Simulation summary

Compound  Symmetry  Case  Method  Remark  Result  experiment
MgZn2SeTe2  #8  -  SCAN  doubtful: it includes the strain energy of another functional's geometry  formation energy -0.7 eV/atom  -
InGaAlP3  #8  under 1 GPa pressure  GFN1-xTB (tight binding)  -  volume 23 Å³/atom  -
PbSi5Ge5C  #8  -  PBEsol  -  theoretical band gap 0.0 eV  -
aluminum tantalate  #65  -  SevenNet-0 (machine-learned potential)  -  volume 11 Å³/atom  AlTaO4 (C2/m): volume = 11.73 Å³/atom (diffraction)
trigonal selenium  #154  -1.5% axial strain in the [11-20] direction  PBEsol+D3(BJ)  doubtful: it relaxed to a cell whose proportions differ from the given one's by over 8%  volume 22 Å³/atom  unstrained Se (P3121): volume = 27.26 Å³/atom (diffraction)
sodium octafluoroprotactinate(V)  #139  +2.4% axial strain in the [001] direction  r2SCAN  doubtful: two programs disagree under PBEsol  hole mass (harmonic mean over directions) 2.954 m_e  -
HfSnO4  Cmmm  +0.8% biaxial strain in the (100) plane  PBE  -  theoretical smallest direct gap 2.069 eV  -
In2TeS  #69  +1% isotropic strain within the (100) plane  PBE  -  energy relative to the unstrained cell 0.679 meV/atom; mean in-plane stress, positive in tension 0.371 GPa  -
geikielite (magnesium titanate)  -  -  HSEsol  -  theoretical smallest direct gap 5.195 eV  band gap = 3.7 eV (geikielite)
Nb2SeC  #44  -  SevenNet-0 (machine-learned potential)  doubtful: it relaxed to a cell whose proportions differ from the given one's by over 8%  formation energy -0.4 eV/atom  -
InCuSn2  Pmma  -  PBEsol  -  formation energy 0.1 eV/atom  -
AlGaN2  #156  -1% isotropic strain within the (11-20) plane  r2SCAN+rVV10  -  theoretical smallest direct gap 3.468 eV  -
TaNb3N4  Pmm2  -  MACE-MPA-0+D3(BJ) (machine-learned potential)  -  bulk modulus 390 GPa  -
RuNiCu2  R3m  -  PW91  -  theoretical band gap 0.0 eV  -
Cd2ZrTiO4S2  #107  -  MACE-MPA-0 (machine-learned potential)  -  lowest optical phonon at the zone centre (negative if imaginary) -145.6 cm⁻¹  -
YAl3O6  #12  -  MACE-MPA-0 (machine-learned potential)  -  shear modulus (Hill average) 75.99 GPa; Young's modulus (Hill average) 192.6 GPa; Poisson's ratio (Hill average) 0.267; longitudinal speed of sound in a polycrystal 7.947 km/s; transverse speed of sound in a polycrystal 4.479 km/s; elastic Debye temperature 654.3 K  -
Al2AsSb  #156  -3% (0001) biaxial strain, out-of-plane dimension fixed  PBEsol  -  energy relative to the unstrained cell 23.11 meV/atom; mean in-plane stress, positive in tension -5.070 GPa  -
Cd3SnS2Te2  P4/mmm  -  r2SCAN  -  density of states within about 0.2 eV of the Fermi level 0.137 states/eV per atom  -
copper antimony disulfide  #62  +0.5% axial strain in the [001] direction  GLLB-SC  -  theoretical band gap 1.6 eV  unstrained CuSbS2 (Pnma): band gap = 1.5 eV (approximate)
PbGe3SeSTe2  Pm  -  PBE  -  density 6.017 g/cm³; mean distance to the nearest neighbour 2.722 Å; lattice constant a 6.126 Å; lattice constant b 4.159 Å; lattice constant c 8.617 Å; β of the conventional cell 95.88 °  -
MoReS2Se2  #156  -  PET-OMat-S (machine-learned potential)  doubtful: it includes the strain energy of another functional's geometry  formation energy -0.5 eV/atom  -
Sn3Si7  #160  -  PET-OMAD-S (machine-learned potential)  -  shear modulus (Hill average) 31.28 GPa; Young's modulus (Hill average) 81.22 GPa; elastic constant C11 115.2 GPa; elastic constant C12 45.42 GPa; elastic constant C13 38.87 GPa; elastic constant C33 126.8 GPa  -
Hg2GeSe4  #39  -  PET-OMAD-S (machine-learned potential)  -  formation energy -0.2 eV/atom  -
fluorite-type BaBr2  Fm-3m  -  PET-MAD-S 1.6 (machine-learned potential)  -  volume 38 Å³/atom  BaBr2 (Pnma): volume = 33.90 Å³/atom (diffraction)